Calculated properties

DFT-LDA run on tetragonal Ba₂SrGaO (P4/mmm) finished: C33 = 87.72 GPa, C44 = 25.53 GPa, Poisson's ratio (Voigt–Reuss–Hill average) = 0.264, polycrystalline longitudinal sound velocity = 3.860 km/s, transverse acoustic velocity vT in polycrystalline form = 2.187 km/s, ΘD (elastic) = 238.1 K
DFT (PBEsol) run on tetragonal GeSi₅C₆ (P4̄m2) finished: C33 = 374.9 GPa, C44 = 233.0 GPa, Poisson's ratio (Voigt–Reuss–Hill average) = 0.173, empirical Vickers hardness estimate = 27.22 GPa, polycrystalline longitudinal sound velocity = 11.06 km/s, transverse acoustic velocity vT in polycrystalline form = 6.958 km/s
DFT (r2SCAN) run on trigonal CaPb₂Te₃ (P3̄m1), on the lattice of SrPb2Te3 finished: C33 = 55.32 GPa, C44 = 30.21 GPa, Poisson's ratio (Voigt–Reuss–Hill average) = 0.227, polycrystalline longitudinal sound velocity = 3.136 km/s, transverse acoustic velocity vT in polycrystalline form = 1.865 km/s, ΘD (elastic) = 186.1 K
DFT (r2SCAN) run on trigonal Cs₂YScS₄ (P3̄m1) finished: C33 = 98.00 GPa, C44 = 26.18 GPa, Poisson's ratio (Voigt–Reuss–Hill average) = 0.251, polycrystalline longitudinal sound velocity = 4.634 km/s, transverse acoustic velocity vT in polycrystalline form = 2.673 km/s, ΘD (elastic) = 292.5 K
DFT (PBEsol) run on Sc4Sb2PS (P4/mmm) finished: C33 = 198.8 GPa, C44 = 34.72 GPa, Poisson's ratio (Voigt–Reuss–Hill average) = 0.252, polycrystalline longitudinal sound velocity = 5.651 km/s, transverse acoustic velocity vT in polycrystalline form = 3.254 km/s, ΘD (elastic) = 388.6 K
DFT (r2SCAN) run on hexagonal CaAl₂As₂ (P6₃/mmc) finished: C33 = 122.7 GPa, C44 = 41.44 GPa, Poisson's ratio (Voigt–Reuss–Hill average) = 0.215, polycrystalline longitudinal sound velocity = 5.992 km/s, transverse acoustic velocity vT in polycrystalline form = 3.611 km/s, ΘD (elastic) = 416.4 K
DFT-LDA run on hexagonal KNbSe₂ (P6₃/mmc) finished: C33 = 143.2 GPa, C44 = 44.41 GPa, Poisson's ratio (Voigt–Reuss–Hill average) = 0.237, polycrystalline longitudinal sound velocity = 4.804 km/s, transverse acoustic velocity vT in polycrystalline form = 2.819 km/s, ΘD (elastic) = 334.7 K
hybrid DFT (HSE06) run on rhombohedral RbNbO₃ (R3m), on the lattice of KNbO3 finished: C33 = 261.1 GPa, C44 = 35.53 GPa, Poisson's ratio (Voigt–Reuss–Hill average) = 0.350, polycrystalline longitudinal sound velocity = 5.829 km/s, transverse acoustic velocity vT in polycrystalline form = 2.800 km/s, ΘD (elastic) = 398.9 K
DFT (PBEsol) run on Al5C3N (P63mc) finished: C33 = 373.6 GPa, C44 = 99.90 GPa, Poisson's ratio (Voigt–Reuss–Hill average) = 0.228, polycrystalline longitudinal sound velocity = 10.31 km/s, transverse acoustic velocity vT in polycrystalline form = 6.122 km/s, ΘD (elastic) = 898.8 K
DFT (PBEsol) run on Cr5Cu (P4/mmm) finished: C33 = 300.5 GPa, C44 = 98.64 GPa, Poisson's ratio (Voigt–Reuss–Hill average) = 0.333, polycrystalline longitudinal sound velocity = 6.901 km/s, transverse acoustic velocity vT in polycrystalline form = 3.455 km/s, ΘD (elastic) = 514.4 K
hybrid DFT (HSE06) run on hexagonal VNiGa (P6₃/mmc) finished: C33 = 267.7 GPa, C44 = 37.33 GPa, Poisson's ratio (Voigt–Reuss–Hill average) = 0.346, polycrystalline longitudinal sound velocity = 5.840 km/s, transverse acoustic velocity vT in polycrystalline form = 2.837 km/s, ΘD (elastic) = 409.3 K
DFT (PBEsol) run on tetragonal TaRh₃ (I4/mmm) finished: C33 = 448.0 GPa, C44 = 195.8 GPa, Poisson's ratio (Voigt–Reuss–Hill average) = 0.271, polycrystalline longitudinal sound velocity = 5.912 km/s, transverse acoustic velocity vT in polycrystalline form = 3.312 km/s, ΘD (elastic) = 452.4 K
DFT (PBEsol) run on trigonal Sc₃As₂Se (P3̄m1), on the lattice of Sc3As2S finished: C33 = 167.1 GPa, C44 = 90.27 GPa, Poisson's ratio (Voigt–Reuss–Hill average) = 0.249, polycrystalline longitudinal sound velocity = 6.086 km/s, transverse acoustic velocity vT in polycrystalline form = 3.516 km/s, ΘD (elastic) = 435.8 K
N12 run on trigonal ZnSb₂O₆ (P3̄1m) finished: C33 = 157.3 GPa, C44 = 39.96 GPa, Poisson's ratio (Voigt–Reuss–Hill average) = 0.320, polycrystalline longitudinal sound velocity = 5.699 km/s, transverse acoustic velocity vT in polycrystalline form = 2.935 km/s, ΘD (elastic) = 433.4 K [expt.: ZnSb2O6 (tetragonal trirutile, P42/mnm): Debye temperature = 539 K (ceramic, calorimetric, heat capacity)]
r²SCAN+D3(BJ) run on rhombohedral SiP (R3̄m) finished: C33 = 38.50 GPa, C44 = 14.57 GPa, Poisson's ratio (Voigt–Reuss–Hill average) = 0.193
DFT (PBEsol) run on trigonal Co₂AlPb₂ (P3̄m1) finished: C33 = 60.00 GPa, C44 = 10.16 GPa, Poisson's ratio (Voigt–Reuss–Hill average) = 0.342
DFT (r2SCAN) run on tetragonal WMoPt₂ (P4/mmm) finished: C33 = 492.6 GPa, C44 = 191.2 GPa, Poisson's ratio (Voigt–Reuss–Hill average) = 0.285, polycrystalline longitudinal sound velocity = 5.295 km/s, transverse acoustic velocity vT in polycrystalline form = 2.903 km/s, ΘD (elastic) = 388.4 K
DFT-LDA run on RbAgC2 (P4/mmm) finished: C33 = 325.3 GPa, C44 = 1.63 GPa, Poisson's ratio (Voigt–Reuss–Hill average) = 0.304
r²SCAN+D3(BJ) run on rhombohedral SiCl₃ (R3̄) finished: C33 = 21.21 GPa, C44 = 2.43 GPa, Poisson's ratio (Voigt–Reuss–Hill average) = 0.259
DFT (r2SCAN) run on hexagonal Ti₄InO₃ (P6₃/mmc), on the lattice of Ti4InN3 finished: C33 = 281.7 GPa, C44 = 124.3 GPa, Poisson's ratio (Voigt–Reuss–Hill average) = 0.310, polycrystalline longitudinal sound velocity = 6.965 km/s, transverse acoustic velocity vT in polycrystalline form = 3.654 km/s, ΘD (elastic) = 533.5 K
DFT (PBEsol) run on tetragonal Ca₂TaIr₄Si₃ (P4̄m2) finished: C33 = 258.2 GPa, C44 = 62.17 GPa, Poisson's ratio (Voigt–Reuss–Hill average) = 0.330, polycrystalline longitudinal sound velocity = 4.800 km/s, transverse acoustic velocity vT in polycrystalline form = 2.418 km/s, ΘD (elastic) = 312.4 K
DFT (PBEsol) run on tetragonal SrHF (P4/nmm) finished: C33 = 93.02 GPa, C44 = 28.80 GPa, Poisson's ratio (Voigt–Reuss–Hill average) = 0.259, polycrystalline longitudinal sound velocity = 5.015 km/s, transverse acoustic velocity vT in polycrystalline form = 2.861 km/s, ΘD (elastic) = 374.7 K
DFT-LDA run on tetragonal CaNiN (P4₂/mmc) finished: C33 = 156.3 GPa, C44 = 46.22 GPa, Poisson's ratio (Voigt–Reuss–Hill average) = 0.290, polycrystalline longitudinal sound velocity = 6.891 km/s, transverse acoustic velocity vT in polycrystalline form = 3.748 km/s, ΘD (elastic) = 517.3 K
BLYP run on trigonal RbHgTlCl₆ (P312) finished: C33 = 11.91 GPa, C44 = 4.59 GPa, Poisson's ratio (Voigt–Reuss–Hill average) = 0.353, polycrystalline longitudinal sound velocity = 2.259 km/s, transverse acoustic velocity vT in polycrystalline form = 1.077 km/s, ΘD (elastic) = 108.6 K
hybrid DFT (HSE06) run on rhombohedral Sr₂LaTaO₆ (R3̄) finished: C33 = 196.0 GPa, C44 = 43.63 GPa, Poisson's ratio (Voigt–Reuss–Hill average) = 0.325, polycrystalline longitudinal sound velocity = 5.569 km/s, transverse acoustic velocity vT in polycrystalline form = 2.838 km/s, ΘD (elastic) = 382.2 K
DFT (PBEsol) run on CaNi2Ga (P63/mmc) finished: C33 = 94.38 GPa, C44 = 18.11 GPa, Poisson's ratio (Voigt–Reuss–Hill average) = 0.293, polycrystalline longitudinal sound velocity = 4.669 km/s, transverse acoustic velocity vT in polycrystalline form = 2.527 km/s, ΘD (elastic) = 324.1 K
DFT (PBEsol) run on tetragonal TiTa₄Hf₅ (P4/mmm) finished: C33 = 149.7 GPa, C44 = 42.67 GPa, Poisson's ratio (Voigt–Reuss–Hill average) = 0.400
rev-vdW-DF2 run on hexagonal BCl₃ (P6₃/m), at 8 GPa finished: C33 = 79.39 GPa, C44 = 14.83 GPa, Poisson's ratio (Voigt–Reuss–Hill average) = 0.292
hybrid DFT (HSE06) run on tetragonal Sc₄RuFe (I422), at 4 GPa finished: C33 = 217.1 GPa, C44 = 6.88 GPa, Poisson's ratio (Voigt–Reuss–Hill average) = 0.386, polycrystalline longitudinal sound velocity = 5.405 km/s, transverse acoustic velocity vT in polycrystalline form = 2.333 km/s, ΘD (elastic) = 296.9 K
DFT (r2SCAN) run on AgHg2GaS4 (I-42m) finished: C33 = 73.38 GPa, C44 = 23.16 GPa, Poisson's ratio (Voigt–Reuss–Hill average) = 0.375, polycrystalline longitudinal sound velocity = 3.727 km/s, transverse acoustic velocity vT in polycrystalline form = 1.665 km/s, ΘD (elastic) = 194.5 K
DFT (r2SCAN) run on NiSn4 (P3121) finished: C33 = 109.3 GPa, C44 = 27.63 GPa, Poisson's ratio (Voigt–Reuss–Hill average) = 0.322, polycrystalline longitudinal sound velocity = 3.636 km/s, transverse acoustic velocity vT in polycrystalline form = 1.863 km/s, ΘD (elastic) = 218.8 K
DFT (PBEsol) run on tetragonal InAlPSb (P4̄m2), on the lattice of GaAlPSb finished: C33 = 113.3 GPa, C44 = 6.29 GPa, Poisson's ratio (Voigt–Reuss–Hill average) = 0.429, polycrystalline longitudinal sound velocity = 4.705 km/s, transverse acoustic velocity vT in polycrystalline form = 1.661 km/s, ΘD (elastic) = 193.9 K